Mn2AuAl [Pmmm] / PET-OMat-S (machine-learned potential) / bulk modulus: 100 GPa
RuNiGe2 [P21] / DFT-LDA (remark: doubtful: it includes the strain energy of another functional's geometry) / formation energy: -0.32 eV per atom
TiVGe2 [Pmm2] / PET-OMat-S (machine-learned potential) / volume: 15.4 Å³ per atom
BaSrHfTiO6 [P4/nmm] / DFT (PBEsol) / lattice constant a: 5.729 Å / lattice constant c: 8.032 Å / density: 6.894 g/cm³ / mean distance to the nearest neighbour: 2.147 Å / mean distance from Hf to its 6 nearest neighbours: 2.048 Å
α-cesium lead iodide / DFT (PBE) / electron effective mass: 0.18 electron masses
MnP-type nickel germanide, (1 0 0) surface, 7.9 Å thick layer / rSCAN / theoretical band gap: 0.00 eV
boron nitride [F-43m], (1 1 0) surface, 3.8 Å thick layer / DFT (PBE) / mean distance to the nearest neighbour: 1.488 Å / distance between the film's outermost nuclei: 2.625 Å / shortest distance between two atoms: 1.457 Å
ferroelectric sodium nitrite, (0 1 0) surface, 5.4 Å thick layer / HSE06@PBE / theoretical band gap: 4.47 eV; vs observed: bulk NaNO2 (Imm2): optical gap 3.14 eV (293.15 K, optical absorption edge)